First-principles data

When TiSSe (space group P6_3mc, no. 186) is calculated with PBE+D3(BJ), the ΔHf is -1.27 eV/atom.
We ran MACE-MPA-0 (machine-learned potential) on K3NaTe2O8 (space group P-3m1, no. 164) and found that its elastic constant C44 is 8.99 GPa, its frequency of the highest optical mode at Γ in the computed cell is 793.4 cm^-1, its Poisson's ratio (Hill) is 0.292, its longitudinal wave velocity of the polycrystalline aggregate is 3.757 km/s, its isotropic aggregate VS is 2.038 km/s and its Debye temperature from elastic constants is 254.9 K.
We ran HSE06 on In3GaP4 (space group Cm) and found that its theoretical width of the largest electronic gap close to EF is 1.436 eV and its theoretical E_gap (HOMO-LUMO) is 1.436 eV. In experiments on In0.75Ga0.25P (P63mc), the band gap is 1.6 eV (nanostructure, 10 K, photoluminescence assigned to band-to-band emission).
We ran HSE06 on Ba2H3NO6 (space group P-62m, no. 189) and found that its theoretical width of the largest electronic gap close to EF is 4.421 eV and its theoretical E_gap (HOMO-LUMO) is 4.421 eV.
When ZrHf3Al2N2 (space group P3m1, no. 156) is calculated with MS2, the electronic density of states near the Fermi level (within about 0.4 eV) is 0.328 states/eV per atom.
When a fluorite-type cobalt disilicide(111) slab (12.4 Å film) is calculated with PBEsol, the electronic density of states near the Fermi level (within about 0.2 eV) is 0.527 states/eV per atom.
When HfSiC2 (space group P3m1, no. 156) is calculated with HSE06, the theoretical width of the largest electronic gap close to EF is 1.516 eV and the theoretical E_gap (HOMO-LUMO) is 1.516 eV.
When As substituting for Se in InGa3SeS3 (space group P3m1) (1 in 4) is calculated with PBEsol+D3(BJ) (remark: doubtful: it includes the strain energy of another functional's geometry), the substitution energy E_sub is 1.71 eV.
When an ordered GaP0.5As0.5(11-20) slab (space group P3m1, no. 156) (7.8 Å film) is calculated with PBEsol, the surface energy γ is 0.66 J/m².
We ran PBEsol on the (110) surface of tetragonal SiS2 (space group I-42d) (5.7 Å film) and found that its E_vac − E_CBM is 4.20 eV.
We ran LDA on the (100) surface of FeB-type HfSi (space group Pnma) (6.8 Å film) and found that its electron work function is 2.76 eV.
We ran LDA on a TiWO4(001) slab (space group P-42_1m, no. 113) (11.6 Å film) and found that its density of states at the Fermi energy is 0.463 states/eV per atom.
When a neutral Si_Pt center in ZrPtSi (space group Pnma, no. 62) (24-atom cell) is calculated with PBE, the average outward movement of the atoms coordinating the defect site is 0.006 Å and the largest displacement of a host atom is 0.221 Å.
When a Sn3Se2Te(100) slab (space group Immm, no. 71) (8.7 Å film) is calculated with PBEsol, the ionization energy is 4.31 eV.
We ran PET-MAD-S 1.6 (machine-learned potential) on Cd3S2Se (space group C2/m, no. 12) and found that its ΔHf is -0.72 eV/atom.
When a HfSnS4(110) slab (space group Imma, no. 74) (10.3 Å film) is calculated with PBEsol, the mean nearest-neighbour distance is 2.444 Å, the separation of the film's two opposite outermost atomic planes is 8.577 Å and the shortest nearest-neighbor distance is 2.392 Å.
When a neutral Vac_Ba center in hexagonal barium cobaltite (30-atom cell) is calculated with PBEsol, the average outward movement of the atoms coordinating the defect site is 0.052 Å and the largest displacement of a host atom is 0.088 Å.
When VHfS4 (space group P2/m, no. 10) is calculated with PBE (remark: doubtful: it includes the strain energy of another functional's geometry), the ΔHf is -1.22 eV/atom.
When a P_Te center in Li3SbTe4 (space group P-43m, no. 215) (1 in 16) is calculated with PBE, the cell length a is 6.779 Å, the mean distance between the dopant and its 4 nearest neighbours is 2.609 Å and the relative change in volume per atom is -2.231 %.
When a Pb_Li center in lithium hydride (LiH) (space group Fm-3m, no. 225) (1 in 27) is calculated with PBEsol+D3(BJ) (remark: doubtful), the total spin magnetic moment of the cell is 0.101 μ_B and the largest atomic spin magnetic moment is 0.032 μ_B.
We ran PBE on ordered PdTe1.25S0.75 (space group R3, no. 146) and found that its ΔHf is -0.22 eV/atom.
When an In3P2Sb(11-20) slab (space group P3m1, no. 156) (8.7 Å film) is calculated with PBE, the surface energy γ is 0.39 J/m².
When a neutral Zr-on-Ti antisite in ZrTiN2 (space group P4/mmm) (32-atom cell) is calculated with PW91, the electronic density of states near the Fermi level (within about 0.4 eV) is 0.373 states/eV per atom.
When a Bi_Sn center in SnSi2Ge3 (space group I-4m2, no. 119) (1 in 5) is calculated with LDA, the substitution energy E_sub is 1.06 eV.